With PBEsol, we obtain for α-Ge$_3$N$_4$ (+2.4% uniaxial strain along [11-20]) a theoretical min. direct gap of 2.020 eV. Measurements on unstrained SiO2 (amorphous) find an electronic permittivity of 2.25. Measurements on unstrained SiO2 (quartz, P3121) find a refractive index of 1.54 (rounded). With r²SCAN, we obtain for SiO$_2$ in #20 (+3% uniaxial strain along [001]) a wavenumber of the lowest-lying optical phonon at the Brillouin zone centre (negative if imaginary) of 17.77 cm⁻¹, an average ε$_∞$ of 2.117 and a n$_{avg}$ (long-wavelength limit, mean over directions) of 1.455. Calculations on HgCd4SeTe4 in R3m (+1.5% biaxial strain in the (0001) plane, other dimensions held) with PBEsol yield a wavenumber of the lowest-lying optical phonon at the Brillouin zone centre (negative if imaginary) of 18.94 cm⁻¹. Calculations on MoPt$_3$Cu$_2$ in #123 with PBEsol yield a wavenumber of the lowest-lying optical phonon at the Brillouin zone centre (negative if imaginary) of 65.95 cm⁻¹, an ab-plane electron-phonon resistivity at 300 K of 10.27 uOhm cm, a c-axis electron-phonon resistivity at 300 K of 16.62 uOhm cm, a dimensionless electron–phonon coupling λ$_{el}$-ph of 0.292 and an average distance an electron travels between collisions at 300 K of 9.178 nm. With EAM (force field), we obtain for TaW6 in R-3m a G$_{Hill}$ of 142.8 GPa, a Hill Young's modulus E$_H$ of 368.2 GPa, a single-crystal elastic constant C11 of 485.9 GPa, a single-crystal elastic constant C12 of 197.8 GPa, a single-crystal elastic constant C13 of 191.8 GPa and a single-crystal elastic constant C33 of 488.4 GPa. Calculations on Pb4CdSTe4 in R-3m with CHGNet 0.3.0 (machine-learned potential) yield a cell volume per atom of 32.3 Å^3/atom. Calculations on Cu$_2$CdSiTe$_3$S in #8 with MACE-MPA-0+D3(BJ) (machine-learned potential) yield a G$_{Hill}$ of 17.61 GPa, a Hill Young's modulus E$_H$ of 47.81 GPa, a highest Gamma-point phonon wavenumber of the calculated cell of 404.3 cm⁻¹, a formation energy referenced to the I$\bar{4}$2m phases of Cu$_2$CdSiS$_4$ and Cu$_2$CdSiTe$_4$ of 22.82 meV atom⁻¹, a Hill-averaged Poisson ratio of 0.357 and a longitudinal sound velocity v$_l$ (polycrystalline) of 3.765 km/s. Calculations on Ti3BC3 in P4/mmm (on the lattice of Sc3BC3) with HSE06 yield a theoretical electronic band gap of 0.00 eV. With r2SCAN+rVV10, we obtain for In3GaSbAs3 in Amm2 a formation energy per atom of -0.32 eV per atom. Calculations on TiCoAg in #107 with PBEsol yield a cell volume per atom of 14.1 Å^3/atom. Calculations on AlB2-type ZrB$_2$ (-0.8% uniaxial strain along [1-100]) with HSE06 yield a theoretical electronic band gap of 0.00 eV. Calculations on CO$_2$ in #15 with AFQMC yield a cohesive energy of 5.674 eV per atom. Calculations on Na$_3$HF$_2$ in #164 with SOGGA11 yield a wavenumber of the lowest-lying optical phonon at the Brillouin zone centre (negative if imaginary) of 102.9 cm⁻¹. Calculations on Ba$_2$SeH$_2$ in #164 (on the lattice of Sr2SeH2) with HSE06 yield a mean nearest-neighbour distance of 2.651 Å and a ⟨d$_{NN}$⟩ (Ba site, 4-fold coordination) of 2.583 Å. With DD-RSH-CAM, we obtain for Ca3Al2Te6 in R3 (-3% biaxial strain in the (0001) plane, other dimensions held) a theoretical electronic band gap of 2.09 eV. With PET-OMat-S (machine-learned potential), we obtain for Mg2HfZrN4 in P2/m a formation energy per atom of -1.48 eV per atom. Calculations on HfPtCuIn in #216 with r2SCAN+rVV10 yield a cell volume per atom of 16.8 Å^3/atom. With revTPSS, we obtain for ZrTi$_3$N$_2$S$_2$ in #156 a cell volume per atom of 12.8 Å^3/atom. Calculations on CsNaC$_2$ in #59 with PET-OMat-S (machine-learned potential) yield a cell volume per atom of 24.1 Å^3/atom. With LDA, we obtain for In4Se3S in Cm a formation energy per atom of -0.50 eV per atom. With r²SCAN, we obtain for CdSc$_2$ZrO in #123 a formation energy per atom of -1.41 eV per atom. Calculations on Cd2Hg3S3Se2 in Imm2 with PBEsol yield a G$_{Hill}$ of 15.37 GPa, a Hill Young's modulus E$_H$ of 42.30 GPa, a Hill-averaged Poisson ratio of 0.376, a longitudinal sound velocity v$_l$ (polycrystalline) of 3.373 km/s, a polycrystalline transverse sound velocity of 1.505 km/s and a Θ$_D$ (elastic) of 169.7 K. Calculations on Hf$_3$NbCN$_3$ in #156 with PET-OMat-S (machine-learned potential) yield a K$_0$ of 245 GPa. Calculations on Mg$_4$SnC$_2$Sb in #187 with HSE12s yield a cell volume per atom of 18.0 Å^3/atom. Calculations on Hf$_2$Zr$_4$Ga$_3$N$_3$ in #1 with PET-OMAD-S (machine-learned potential) yield a cell volume per atom of 15.6 Å^3/atom. As measured, unstrained PdCu (Pm-3m) has a volume of 13.34 Å³/atom (diffraction). Calculations on B2 PdCu in Pm-3m (-0.5% biaxial strain in the (111) plane) with HSE06 yield a cell volume per atom of 13.4 Å^3/atom. With HSE06, we obtain for LaRuBiO$_6$ in #149 a magnetic moment of 0.22 μ_B/atom. Calculations on BaSr3Cd4In4 in Pm with PBEsol yield an electronic density of states near the Fermi level (within about 0.4 eV) of 0.532 states/eV per atom, a G$_{Hill}$ of 23.09 GPa, a Hill Young's modulus E$_H$ of 57.85 GPa, a Hill-averaged Poisson ratio of 0.253, a longitudinal sound velocity v$_l$ (polycrystalline) of 3.338 km/s and a polycrystalline transverse sound velocity of 1.919 km/s. Calculations on V$_2$ZnN in #166 with RPA@r2SCAN yield a formation energy per atom of -0.65 eV per atom. Calculations on MnCo$_2$S$_4$ in #2 with PBEsol (remark: not the ground state) yield a cell volume per atom of 13.3 Å^3/atom. With r²SCAN, we obtain for In$_4$P$_2$AsSb in #156 (at 4 GPa) a volume change of -5.921 %. Calculations on SrEuCu$_2$As$_2$ in #164 (on the lattice of SrCaCu2As2) with r²SCAN (remark: without LO-TO splitting) yield a highest-frequency Γ mode without LO–TO splitting of 217 cm⁻¹.